First-principles data

DFT (r2SCAN) run on monoclinic Pd₂AuGa₈ (space group C2/m, #12) finished: gold electric field gradient (Vzz) = -12.4 ×10²¹ V/m², EFG asymmetry parameter η at the Au site = 0.25, size of the Au NMR quadrupolar coupling CQ = 164 MHz, Au NQR frequency ν_NQR (highest line) = 82.8 MHz
DFT (r2SCAN) run on Zn2AuInS4 (space group I-42m) finished: size of the Au NMR quadrupolar coupling CQ = 35.3 MHz, Au NQR frequency ν_NQR (highest line) = 17.6 MHz
DFT (r2SCAN) run on orthorhombic Hf₂Rh₃Pt₃ (space group Pmmm, #47) finished: hafnium electric field gradient (Vzz) = 1.09 ×10²¹ V/m², EFG asymmetry parameter η at the Hf site = 0.73, size of the Hf NMR quadrupolar coupling CQ = 88.5 MHz, Hf NQR frequency ν_NQR (highest line) = 17.9 MHz
r2SCAN+rVV10 run on BAs(110)/Pb₂ZrTiO₆(100) [perovskite (110)] junction finished: work of separation = 1.59 J/m^2, interface dipole potential step ΔV = 1.83 eV
r2SCAN+rVV10 run on fcc Co(111)/VH₂(111) junction finished: work of separation = 2.98 J/m^2
r2SCAN+SOC run on monoclinic YMnInSe₃ (space group P2₁/m, #11) finished: orbital moment of Mn with magnetisation in the [1 0 −0.14] direction = 0.020 Bohr magnetons, m_orb(Mn) for M ∥ b = 0.019 Bohr magnetons
r2SCAN+U+rVV10 run on monoclinic V₂OF₇ (space group Pc, #7) finished: convex hull distance ΔE_hull = 26 meV/atom
DFT (r2SCAN) run on β-Ga₂O₃ (space group C2/m, #12), complex of a germanium dopant on a gallium site and an oxygen monovacancy (remark: Ge_Ga–v_O(+3) is lower with its parts further apart) finished: complex binding energy for (Ge_Ga-V_O)••• formed from Ge_Ga• + V_O•• (isolated defects minus complex) = -0.80 eV
r2SCAN+SOC run on triclinic TlSn₂VCl₈ (space group P1̄, #2) finished: MCA constant = 0.013 MJ/m³, MCA energy = 0.027 meV per magnetic atom
r2SCAN+rVV10 run on SiO₂(101) [I4̄2d]/TeO₂(101) junction finished: work of separation = 1.08 J/m^2, interface dipole potential step ΔV = 0.69 eV
r2SCAN+rVV10 with HSE06 band edges run on Bi₂Sn₂O₇(110) deposited on cubic ZnS(110) (remark: this method missed its lab check) finished: electron barrier from the substrate into the film = -1.12 eV
DFT (r2SCAN) run on tetragonal La₂PtAuAl₆ (space group P4mm, #99) finished: platinum electric field gradient (Vzz) = -1.33 ×10²¹ V/m², EFG asymmetry parameter η at the Pt site = 0.00, gold electric field gradient (Vzz) = 1.04 ×10²¹ V/m², EFG asymmetry parameter η at the Au site = 0.00, size of the Au NMR quadrupolar coupling CQ = 13.8 MHz, Au NQR frequency ν_NQR (highest line) = 6.90 MHz
r2SCAN with HSE06 band edges run on defect chalcopyrite ZnGa2Se4 (space group I-4), interstitial Ga, in the growth that favours it most (remark: further charges may be stable) finished: E_form at the VBM (q = +3) = -2.35 eV, E_form at the VBM (q = -1) = 6.02 eV
r2SCAN+rVV10 run on CuGaBrCl3 (space group P1) finished: root-mean-square displacement of bromine atoms along a at 298 K = 0.165 Å, b-axis RMS displacement of Br at 298 K = 0.143 Å, r.m.s. amplitude of thermal vibration of Br along the c-axis at T = 298 K = 0.175 Å, root-mean-square displacement of chlorine atoms along a at 298 K = 0.157 Å, b-axis RMS displacement of Cl at 298 K = 0.159 Å, r.m.s. amplitude of thermal vibration of Cl along the c-axis at T = 298 K = 0.149 Å
DFT (r2SCAN) run on Zr2CoCuZn (space group P21/m) (remark: The state that began with all its spins parallel has lost its moments, and lies 17 meV per spin above this order in r2SCAN, which is far less than parallel spins do in the model. So its spins don't follow the model, and none of these values can be relied on) finished: site-averaged Co spin moment (incl. induced contributions) = 0.59 Bohr magnetons
DFT (r2SCAN) run on monoclinic Cs₆Rb₂Au₂O (space group C2/m, #12), 197Au Mössbauer parameters finished: ΔEQ(Au) = -0.59 mm/s, gold electric field gradient (Vzz) = -5.54 ×10²¹ V/m², EFG asymmetry parameter η at the Au site = 0.09
r2SCAN+SOC run on SrCaMnTiO6 (space group P4mm) finished: MCA constant = 0.029 MJ/m³, MCA energy = 0.020 meV per magnetic atom
hybrid DFT (HSE06) run on orthorhombic CeBr₃ (space group Cmcm, #63) finished: computed electronic band gap = 3.74 eV [measured: CeBr3 (P63/m): optical gap 3.6 eV (film, lowest absorption peak)]
DFT (r2SCAN) run on orthorhombic Sc₇Sn₃C₂ (space group Cmmm, #65) finished: AU = 1.3
hybrid DFT (HSE06) run on orthorhombic SrMgSi (space group Pnma, #62), nitrogen dopant on a silicon site finished: trap level Et − Ev (+1/0) = 0.23 eV, trap depth Ec − Et (+1/0) = 0.12 eV
r2SCAN+rVV10 with HSE06 band edges run on Bi₄Ge₃O₁₂(100) deposited on GeAsSe(001) (remark: this method missed its lab check) finished: electron barrier from the substrate into the film = 0.61 eV
DFT (r2SCAN) run on triclinic Ag₂MnAuCl₆ (space group P1, #1) finished: quadratic spin-wave dispersion coefficient = 81 meV Å², magnetic exchange stiffness (Aex) = 0.56 pJ/m
DFT (r2SCAN) run on triclinic SrY₂Si₃O₁₀ (space group P1̄, #2), neutral yttrium monovacancy, Wyckoff position 2i (0.36, 0.75, 0.99), Y-rich limit finished: formation energy of the unrelaxed defect = 17.01 eV
r2SCAN+SOC run on Mn2FeS4 (space group Imma) finished: m_orb(Fe) for M ∥ b = 0.043 Bohr magnetons, Fe orbital moment for magnetization along the a axis = 0.042 Bohr magnetons